[GGA-PBE] (112̄0) Ga₂In₃As₃Sb₂ surface (R3m, #160), 4.4 Å thin film: ionisation energy = 5.0 eV
[HSE] (001) tetragonal SnF₂ surface, 8.2 Å thin film: ionisation energy = 6.4 eV
[r²SCAN] (001) AlAs surface (Pa3̄, #205), 10.4 Å thin film: ionisation energy = 5.7 eV [expt.: AlAs (F-43m): ionisation energy = 6 eV]
[PBE+D3(BJ)] GaInSe₂ (R3m, #160), two-dimensional structure, N = 2 layers (remark: doubtful): ionisation energy = 5.7 eV
[HSE06@PBE] 1T-HfSe₂ (P3̄m1, #164), two-dimensional structure, N = 3 layers: ionisation energy = 5.9 eV
[DFT-LDA] Sn₂Ge₂SSe₃ (Pm, #6), two-dimensional structure, 1-layer slab (remark: doubtful): ionisation energy = 5.0 eV
[PBE+D3(BJ)] Sb2Se2Te (R3m), sheet, 2 layers (remark: doubtful): ionisation energy = 4.6 eV
[HSE06@PBE] Ge2Si (Imma), (100) surface, 5.9 Å film, hydrogen-capped: ionisation energy = 5.0 eV
[r²SCAN+D3(BJ)] (0001) β-Si₃N₄ surface, 5.8 Å thin film: ionisation energy = 6.4 eV
[r²SCAN] (101̄0) wurtzite CdO surface, 15.7 Å thin film: ionisation energy = 5.7 eV
[GGA-PBE] (112̄0) PdCs₂C₂ surface (P3̄m1, #164), 11.5 Å thin film: ionisation energy = 2.2 eV
[HSE06@PBE] (112̄0) ZnBeSTe surface (R3m, #160), 5.9 Å thin film: ionisation energy = 6.0 eV
[TPSS] MgCl₂ (Pmma, #51), two-dimensional structure, 1-layer slab: ionisation energy = 7.6 eV
[PBE+D3(BJ)] B₄N₃P (R3̄m, #166), two-dimensional structure, 1-layer slab (remark: doubtful): ionisation energy = 5.8 eV
[HSE06@PBE] (100) B₃N₂P surface (Imm2, #44), 8.3 Å thin film: ionisation energy = 6.6 eV
[DFT-LDA] orthorhombic GeS (Pnma), sheet, 3 layers: ionisation energy = 5.1 eV [expt.: GeS (orthorhombic layered, Pnma): ionisation energy = 5.74 eV (XPS)]
[LAK] (112̄0) SnGe₂S₃ surface (P3m1, #156), 3.8 Å thin film: ionisation energy = 5.1 eV
[DFT-LDA] alpha-SnO (P4/nmm), sheet, 1 layer: ionisation energy = 5.6 eV [expt.: SnO (P4/nmm): ionisation energy = 4.65 eV (film, p-type, measured in air, photoelectron spectroscopy in air)]
[GGA-PBE] PbSeO3 (P21/m), (001) surface, 6.4 Å film: ionisation energy = 6.0 eV
[GGA-PBE] (0001) MgGeO₃ ilmenite surface, 9.3 Å thin film: ionisation energy = 5.8 eV
[HSE] (0001) Sc₂O₃ surface (R3̄c, #167), 4.8 Å thin film: ionisation energy = 4.8 eV
[MS2] ZnBr₂, two-dimensional structure: ionisation energy = 7.3 eV
[GGA-PBEsol] diamond cubic Si (Fd-3m), (001) surface, 16.3 Å film, hydrogen-capped: ionisation energy = 4.8 eV
[HSE] (100) InBAlAs₃ surface (Imm2, #44), 7.6 Å thin film (remark: doubtful: the step to a band edge, which was taken from another method's bands, may not hold here): ionisation energy = 4.6 eV